Computed values

- P2SeS2 (space group #8): PBEsol+D3(BJ) (remark: doubtful: it includes the strain energy of another functional's geometry) energy relative to the composition-weighted average of P2Se3 and P2S3 in their C2/m forms 9.606 meV/atom
- TiSn3S4Se4 (space group #160): PET-OMat-S (machine-learned potential) volume 25.1 Å³ per atom
- 1H-CaAlSi (11-20) surface (space group #187), 8.4 Å thick film: GGA-PBE calculated E_gap 0.00 eV; vs expt.: bulk CaAlSi (P-6m2): band gap 0 eV (a metal, no gap)
- KLaTi2O6 (100) surface (space group #121), 10.9 Å thick film: DFT-LDA E_surf 1.23 J/m²
- rubidium hexafluoroantimonate (RbSbF6) (space group #148), neutral V_F center, supercell of 24 atoms: DFT-LDA net magnetic moment of the simulation cell (spin only) 1 Bohr magnetons, maximum spin magnetic moment on a single atom 0.397 Bohr magnetons
- TaWMo (space group Fmm2), (100) surface, 6.4 Å film: GGA-PBEsol electronic DOS in a window of about ±0.2 eV centered on the Fermi energy 1.329 states/eV per atom
- MoSi4C5 (space group #156): GFN1-xTB (tight binding) (remark: doubtful: the average over energy may be far from the value at the Fermi level itself, and can even change the other way) electronic DOS in a window of about ±0.4 eV centered on the Fermi energy 0.311 states/eV per atom
- zinc-blende SiGe, As_Ge center, 12.5% As-doped: GGA-PBE (remark: doubtful) net magnetic moment of the simulation cell (spin only) 0.079 Bohr magnetons, maximum spin magnetic moment on a single atom 0.002 Bohr magnetons
- Y3GaO6 (space group #146): GGA-PBEsol volume 12.9 Å³ per atom
- WSSe, neutral V_Se center in a sheet, supercell of 36 atoms at an in-plane biaxial strain of -1%: HSE06@PBE calculated largest gap near EF 1.847 eV, calculated HOMO-LUMO gap 1.847 eV
- dhcp cobalt: MACE-MPA-0 (machine-learned potential) volume 10.9 Å³ per atom; vs expt.: Co (Fm-3m): volume 11.13 Å³/atom (291 K, diffraction)
- TiW4 (space group #12): EAM (force field) (remark: without LO-TO splitting) highest optical phonon frequency at Γ 296 cm-1
- FeCo2, film with its surfaces parallel to the (0001) planes, approximately 12 Å thick, {111} in cubic notation: GGA-PBE electronic DOS in a window of about ±0.2 eV centered on the Fermi energy 1.262 states/eV per atom, spin polarisation near the Fermi level -73.46 %, maximum spin magnetic moment on a single atom 2.511 Bohr magnetons
- GeBi2Te4 (space group #160), free-standing 2D crystal, 1-layer slab: HSE calculated E_gap 0.55 eV; vs expt.: bulk GeBi2Te4 (R-3m): band gap 0.23 eV
- δ1-molybdenum mononitride (11-20) surface, 4.3 Å thick film: PW91 electronic DOS in a window of about ±0.2 eV centered on the Fermi energy 0.744 states/eV per atom
- YScInN3 (space group #107): GGA-PBE (remark: doubtful) average electron effective mass 0.31 m_e
- Li6SbAs (10-10) surface (space group #166), 5.2 Å thick film: GGA-PBEsol work function 3.61 eV
- Ba3Pb2Ge7 (space group C2/m): r²SCAN (remark: doubtful) electronic DOS in a window of about ±0.4 eV centered on the Fermi energy 0.457 states/eV per atom
- LaLuY2N3F3 (space group #6): r²SCAN (remark: doubtful: it includes the strain energy of another functional's geometry) ΔHf -2.80 eV atom⁻¹
- indium monotelluride (InTe), free-standing 2D crystal: HSE06@PBE electron affinity (EA) 3.47 eV
- silver (Ag), (001) surface, 10.1 Å thick film: GGA-PBEsol E_surf 1.10 J/m²; vs expt.: Ag (Fm-3m): mean surface energy 1.14 J/m² (crystal-vapour)
- FeSi-type osmium monosilicide (001) surface, 4.8 Å thick film: GGA-PBEsol work function 5.11 eV
- lanthanum copper oxyselenide (LaCuOSe) (space group #129), (100) surface, 6.1 Å thick film: GGA-PBE E_vac − E_VBM 3.30 eV
- Na5Cl4Br (11-20) surface (space group #166), 8.0 Å thick film: GGA-PBEsol avg. NN distance rNN 2.722 angstrom, slab thickness between the outermost nuclei 6.474 angstrom, shortest nearest-neighbor distance 2.688 angstrom